Calculated properties

1. CsCl-type RbI in Pm-3m, no. 221, under biaxial strain of -1% in the (001) plane: PET-MAD-S 1.6+D3(BJ) (machine-learned potential) (remark: without LO-TO splitting) top zone-centre optical mode 73 cm⁻¹ [expt.: RbI (Fm-3m): highest zone-centre phonon 76 cm⁻¹ (film, far-infrared transmission)]
2. CsCl-type TiRu, under uniaxial strain of +1.2% in the [110] direction: PW91 (remark: without LO-TO splitting) top zone-centre optical mode 218 cm⁻¹
3. B2 PtTi in Pm-3m, no. 221: PET-OMat-S (machine-learned potential) (remark: without LO-TO splitting) top zone-centre optical mode 147 cm⁻¹
4. Cu2PI in R-3m, no. 166: PET-OMat-S (machine-learned potential) (remark: without LO-TO splitting) top zone-centre optical mode 216 cm⁻¹